* V2TaNbO8 in Cmm2, spins ferromagnetic: HSE magnetization M 0.33 μB/atom
* Fe6CoPtNi4 in Amm2: GGA-PBEsol magnetization M 1.66 μB/atom
* orthorhombic FeCoPtNi in Pmmm, (001)-plane biaxial strain: -1%: GGA-PBEsol magnetization M 1.37 μB/atom; vs observed: unstrained Fe0.25Co0.25Ni0.25Pt0.25 (alloy, Fm-3m): saturation moment per atom = 1.456 μB (50 K, isothermal magnetization curve)
* orthorhombic Mg3HfTi2Ag6 in Cmmm: r²SCAN magnetization M 0.26 μB/atom
* monoclinic HfZr2VTe8 in P2/m: DFT-LDA magnetization M 0.12 μB/atom
* cubic ZrIrCo4 in F-43m, +1.5% axial strain in the [001] direction: BLYP magnetization M 1.00 μB/atom
* corundum-type V2O3 in R-3c: LAK magnetization M 0.80 μB/atom
* tetragonal RaCrS2 in P4/nmm: TASK magnetization M 1.00 μB/atom
* hexagonal Ni3Au in P63/mmc, at the lattice parameters of Ni3In: LDA (VWN) magnetization M 0.39 μB/atom; vs observed: unstrained Ni0.75Au0.25 (alloy, Fm-3m): saturation moment per atom = 0.32 μB (quenched solid solution, from saturation magnetisation extrapolated to 0 K)
* trigonal TaFeAgO6 in P312: HSE magnetization M 0.22 μB/atom
* tetragonal Co5Ir in P4/mmm: GGA-PBEsol magnetization M 1.28 μB/atom
* Co2PtGaGe in Amm2, at 6 GPa: GGA-PBEsol magnetization M 0.00 μB/atom